Calculated properties

formula, symmetry, case, measured, theory, remark, E_vac − E_VBM [eV]
lonsdaleite Si(10-10), -, H-terminated 13.3 Å slab, -, PBEsol, -, 4.47
Mg2O3Zn(100), C2/m, t_film = 6.4 Å, -, PBE, -, 5.15
SSeSn, P3m1, "nanosheet, 2 layers thick", -, revPBE+D3(BJ), -, 5.87
orthorhombic N2SiZn(010), -, t_film = 9.5 Å, -, HSE06@PBE, -, 7.10
HfTiO4, P21, "(100) surface, 14.6 Å film", -, PBEsol, -, 7.30
ordered Sn0.5Ge0.25Si0.25(11-20), P3m1, H-terminated 4.3 Å slab, -, PBEsol, -, 5.27
ordered Ga0.2Al0.8P(100), Imm2, t_film = 3.9 Å, -, HSE06@PBE, -, 6.45
Ga6SSe3Te2, -, nanosheet, -, PBEsol+SOC, doubtful, 5.49
Se8Sn3Zr, P-3m1, "nanosheet, 1 monolayer", -, r2SCAN+D3(BJ), -, 6.36
ordered WS1.5Se0.5, P21/m, "nanosheet, 2 layers thick", -, optB86b-vdW, -, 5.64
AgCu3O2(0001), R-3m, t_film = 6.2 Å, -, PBE, -, 5.45
monoclinic HfO2, P21/c, "(010) surface, 7.8 Å film", -, HSE03, -, 4.64
NaCl-type HLi(110), -, t_film = 7.0 Å, -, rSCAN, -, 4.39
IIn(001), Cmcm, t_film = 9.3 Å, -, r²SCAN, -, 5.44
ZrS2, P63mc, "sheet, 3 layers", "ZrS2 (P-3m1): ionisation energy = 6.9 eV (single crystal, (001) face, photoemission threshold)", HSE06@PBE, doubtful, 6.85
CGe3Si3Sn(010), Cm, t_film = 7.6 Å, -, PBE, -, 4.50
ordered Sn0.25Si0.75SSe, -, nanosheet, -, r²SCAN, doubtful, 6.28
BiSb3Se6, -, nanosheet, -, r²SCAN, -, 5.74
ordered CsGaBr1.5Cl1.5(110), Fmm2, t_film = 15.0 Å, -, HSE06, -, 5.90
ordered Ga0.5Al0.5N(11-20), P3m1, t_film = 6.3 Å, -, HSE06@PBE, -, 6.75
HfZrO4, -, "(010) film, about 10 Å thick (on the ordered crystal's own axes)", -, PBE, -, 7.03
GaIn2N3(11-20), P3m1, t_film = 3.4 Å, -, PBE+D3(BJ), -, 5.49
marcasite-type FeP2(010), Pnnm, t_film = 14.1 Å, -, PW91, doubtful, 5.24
GeO4Pb(010), Cmmm, t_film = 13.7 Å, -, revPBE+D3(BJ), -, 7.25